First-principles data

With GFN1-xTB (tight binding), we obtain for PtS2 in P-3m1 a lowest Γ-point phonon frequency excluding acoustic modes (imaginary reported as negative) of -246.7 1/cm. With BLYP, we obtain for NbO4Os in Cmmm (remark: doubtful: it includes the strain energy of another functional's geometry) an enthalpy of formation of -1.90 eV/atom. With PBE, we obtain for A15 Cr3Si (-2.4% equibiaxial strain in (111)) a V/N of 11.2 Å3/atom. Measurements on unstrained Cr3Si (Pm-3n) find a volume of 11.81 Å³/atom (diffraction). Calculations on a 2D slab of BiInSe3 (in-plane ε_xx = ε_yy = -1.6%) with PBE yield a strain-induced change in total energy of 4.186 meV/atom and an average in-plane stress σ_2D (+ tensile, − compressive) of -1.487 N/m.